InGaAl2O6 (R3), +3% uniaxial strain along [11-20] by PBE → lattice constant c 13.42 Å, density 5.474 g/cm³, mean distance to the nearest neighbour 1.930 Å, shortest distance from Ga to its first shell of neighbours 1.968 Å, longest distance from Ga to its first shell of neighbours 2.133 Å, mean transverse strain -0.786 %
D022-TiGa<sub>3</sub> (I4/mmm), biaxially strained by +1.6% in the (100) plane by PBEsol → lattice constant c 8.810 Å, density 6.880 g/cm³, mean distance to the nearest neighbour 2.654 Å, shortest distance from Ga to its first shell of neighbours 2.654 Å, longest distance from Ga to its first shell of neighbours 2.912 Å [lab value: unstrained TiGa3 (D022, I4/mmm): a = 3.789, c = 8.734 Å]
Ca<sub>2</sub>TiGeN<sub>4</sub> (I-4), uniaxial strain ε = -3% along [100] by PBEsol → lattice constant c 7.903 Å, density 3.871 g/cm³, mean distance to the nearest neighbour 2.000 Å, shortest distance from Ge to its first shell of neighbours 1.868 Å, longest distance from Ge to its first shell of neighbours 1.875 Å, mean transverse strain 1.830 %
Au5Sn (R32), +0.8% biaxial strain in the (10-10) plane by r2SCAN → lattice constant c 14.56 Å, density 16.51 g/cm³, mean distance to the nearest neighbour 2.922 Å, shortest distance from Au to its first shell of neighbours 2.900 Å, longest distance from Au to its first shell of neighbours 3.010 Å, strain normal to the (10-10) plane -1.171 % [lab value: unstrained Au5Sn (ζ', hcp, R32): density = 17.08 g/cm³; unstrained Au5Sn (R32): a = 5.092, c = 14.333 Å (diffraction)]
Mn<sub>2</sub>AgAl (P4/mmm), ↑↓↑↓ spin stacking of (001) planes by LDA (remark: doubtful) → lattice constant c 7.148 Å
ScGaAl<sub>2</sub>O<sub>6</sub> (R3), biaxially strained by +2.4% in the (10-10) plane by LDA → lattice constant c 13.71 Å, density 4.564 g/cm³, mean distance to the nearest neighbour 1.897 Å, shortest distance from Sc to its first shell of neighbours 2.009 Å, longest distance from Sc to its first shell of neighbours 2.223 Å, strain normal to the (10-10) plane -1.759 %
SrFI (P4/nmm) by PBE (remark: doubtful) → lattice constant c 9.945 Å [lab value: c = 8.833 Å]
Cs<sub>2</sub>Tl<sub>2</sub>BrCl<sub>5</sub> (I4mm), uniaxial strain ε = -3.6% along [100] by PBEsol → lattice constant c 11.33 Å, density 4.509 g/cm³, mean distance to the nearest neighbour 2.872 Å, shortest distance from Tl to its first shell of neighbours 2.599 Å, longest distance from Tl to its first shell of neighbours 3.058 Å, mean transverse strain 1.510 %
K<sub>2</sub>CdSiSe<sub>4</sub> (I-4), uniaxial strain ε = +0.5% along [110] by PBE → lattice constant c 8.761 Å, density 3.561 g/cm³, mean distance to the nearest neighbour 2.622 Å, shortest distance from Se to its first shell of neighbours 2.304 Å, longest distance from Se to its first shell of neighbours 2.304 Å, mean transverse strain -0.276 %
FeNiTe<sub>2</sub> (P-3m1), biaxially strained by -3% in the (10-10) plane by PBEsol → lattice constant c 5.057 Å, density 9.287 g/cm³, mean distance to the nearest neighbour 2.532 Å, shortest distance from Ni to its first shell of neighbours 2.528 Å, longest distance from Ni to its first shell of neighbours 2.643 Å, strain normal to the (10-10) plane 2.800 %
MoRe<sub>2</sub>O<sub>9</sub> (P4/mmm), biaxially strained by +1% in the (100) plane by PBEsol → lattice constant c 11.44 Å, density 6.193 g/cm³, mean distance to the nearest neighbour 1.887 Å, shortest distance from Mo to its first shell of neighbours 1.883 Å, longest distance from Mo to its first shell of neighbours 1.942 Å, strain normal to the (100) plane -0.167 %
Zr<sub>5</sub>CuPb<sub>3</sub> (P6<sub>3</sub>/mcm), biaxially strained by -1% in the (10-10) plane by PBE → lattice constant c 5.896 Å, density 9.655 g/cm³, mean distance to the nearest neighbour 2.848 Å, shortest distance from Pb to its first shell of neighbours 2.974 Å, longest distance from Pb to its first shell of neighbours 3.709 Å, strain normal to the (10-10) plane 0.645 %
NbP (I4<sub>1</sub>md), biaxially strained by -0.75% in the (100) plane by PBEsol → lattice constant c 11.20 Å, density 6.676 g/cm³, mean distance to the nearest neighbour 2.509 Å, shortest distance from Nb to its first shell of neighbours 2.506 Å, longest distance from Nb to its first shell of neighbours 2.519 Å, strain normal to the (100) plane 0.644 % [lab value: unstrained NbP (tetragonal, I41md): density = 6.5 g/cm³ (298 K); unstrained NbP (β, NbAs type, I41md): a = 3.334, c = 11.378 Å]
CuSe (P4/nmm), uniaxial strain ε = -1.5% along [100] by PBE+D3(BJ) → lattice constant c 5.263 Å, density 6.604 g/cm³, mean distance to the nearest neighbour 2.425 Å, shortest distance from Se to its first shell of neighbours 2.425 Å, longest distance from Se to its first shell of neighbours 2.425 Å, mean transverse strain 0.495 % [lab value: unstrained CuSe (klockmannite (α), P63/mmc): density = 5.99 g/cm³]
AgPb<sub>3</sub> (I4/mmm), biaxially strained by +0.75% in the (100) plane by PBEsol → lattice constant c 9.603 Å, density 11.37 g/cm³, mean distance to the nearest neighbour 3.325 Å, shortest distance from Ag to its first shell of neighbours 3.323 Å, longest distance from Ag to its first shell of neighbours 3.403 Å, strain normal to the (100) plane -1.348 %
In2GaAlP4 (I-4), +2% biaxial strain in the (100) plane by PBEsol → lattice constant c 11.50 Å, density 4.053 g/cm³, mean distance to the nearest neighbour 2.424 Å, shortest distance from Ga to its first shell of neighbours 2.379 Å, longest distance from Ga to its first shell of neighbours 2.381 Å, strain normal to the (100) plane -2.112 %
Re2Se3Te (P3m1) by PBE+D3(BJ) (remark: doubtful) → lattice constant c 12.85 Å
ZrSi<sub>2</sub>N<sub>4</sub> (R3m), biaxially strained by +1.2% in the (0001) plane by PBEsol (remark: doubtful) → lattice constant c 15.07 Å, shortest distance from N to its first shell of neighbours 1.723 Å, strain normal to the (0001) plane -1.788 %
SiGe (R-3m), -1.5% biaxial strain in the (11-20) plane by PBEsol → lattice constant c 18.89 Å, density 4.022 g/cm³, mean distance to the nearest neighbour 2.348 Å, shortest distance from Si to its first shell of neighbours 2.322 Å, longest distance from Si to its first shell of neighbours 2.389 Å, strain normal to the (11-20) plane 0.780 %
ordered W<sub>0.5</sub>Mo<sub>0.5</sub>O<sub>3</sub> (P4/n), uniaxial strain ε = -2% along [100] by PBEsol → lattice constant c 7.967 Å, density 5.879 g/cm³, mean distance to the nearest neighbour 1.814 Å, shortest distance from Mo to its first shell of neighbours 1.729 Å, longest distance from Mo to its first shell of neighbours 1.893 Å, mean transverse strain 0.235 %
YSeH (P-6m2), uniaxial strain ε = -2.4% along [11-20] by PBEsol → lattice constant c 3.860 Å, density 5.951 g/cm³, mean distance to the nearest neighbour 2.400 Å, shortest distance from H to its first shell of neighbours 2.158 Å, longest distance from H to its first shell of neighbours 2.189 Å, mean transverse strain 0.494 % [lab value: unstrained YSeH (P-6m2): c = 3.888 Å]
Sc3Al2N5 (R-3m), +2% biaxial strain in the (11-20) plane by PBE → lattice constant c 38.42 Å, density 4.042 g/cm³, mean distance to the nearest neighbour 2.175 Å, shortest distance from Sc to its first shell of neighbours 2.236 Å, longest distance from Sc to its first shell of neighbours 2.253 Å, strain normal to the (11-20) plane -0.888 %
PdNi (P-6m2), biaxially strained by +1.5% in the (10-10) plane by PBE → lattice constant c 4.293 Å, density 10.08 g/cm³, mean distance to the nearest neighbour 2.651 Å, shortest distance from Ni to its first shell of neighbours 2.651 Å, longest distance from Ni to its first shell of neighbours 2.746 Å, strain normal to the (10-10) plane -1.571 %
Co<sub>4</sub>NiSi<sub>10</sub> (R-3m), biaxially strained by +2.4% in the (10-10) plane by LDA → lattice constant c 46.87 Å, density 5.050 g/cm³, mean distance to the nearest neighbour 2.284 Å, shortest distance from Si to its first shell of neighbours 2.267 Å, longest distance from Si to its first shell of neighbours 2.712 Å, strain normal to the (10-10) plane -2.041 %